First-principles data

We ran r2SCAN+rVV10+SOC on Pb₂CsF₅ in I4/mmm, #139 (+1.6% [100] uniaxial strain) and found that its volume is 18.7 Å³ per atom.
We ran r2SCAN+SOC on WV₆Si in Pm3̄, #200 and found that its volume is 13.5 Å³ per atom.
When alpha-Sn in Fd-3m (+0.5% biaxial strain in the (110) plane) is calculated with r²SCAN, the volume is 35.6 Å³ per atom. As measured, unstrained Sn (Fd-3m) has a volume of 34.19 Å³/atom (diffraction).
When Ga₂Au₂S₃Se in C2, #5 is calculated with GAM, the volume is 24.9 Å³ per atom.
We ran r²SCAN on LaAlCN2O2 in P3m1 and found that its volume is 13.2 Å³ per atom.
When Fe₃Cd₂Si in R3̄m, #166 is calculated with r²SCAN, the volume is 14.7 Å³ per atom.
We ran PET-OMat-S (machine-learned potential) on Ti₂GeN in P6₃/mmc, #194 and found that its volume is 12.9 Å³ per atom.
We ran HISS+SOC on NbTiC in R3m, #160 and found that its volume is 13.4 Å³ per atom.
When AlPtGe in F4̄3m, #216 is calculated with PBEsol, the volume is 17.3 Å³ per atom.
When Y₂PTe in C2/m, #12 is calculated with HSE06, the volume is 25.6 Å³ per atom.
We ran PBEsol on layered hexagonal MoMgN₂ (+1% [0001] uniaxial strain) and found that its volume is 9.6 Å³ per atom. As measured, unstrained MoMgN2 (P63/mmc) has a volume of 9.68 Å³/atom (298 K, diffraction).
We ran vdW-DF3-opt1 on K2BaCdBiSb in I212121 and found that its volume is 38.4 Å³ per atom.
We ran r²SCAN on Zr2Ti2PdPt3Si4 in Fmm2 and found that its volume is 17.9 Å³ per atom.
We ran PET-OMAD-S+D3(BJ) (machine-learned potential) on Hg₄ZnSe₅ in I4̄m2, #119 and found that its volume is 26.5 Å³ per atom.
When LiLa2AuO2Se2 in P-4m2 is calculated with r2SCAN+D3(BJ)-ATM, the volume is 19.1 Å³ per atom.
We ran HSE06 on NbHfCSb in P6₃mc, #186 and found that its volume is 16.4 Å³ per atom.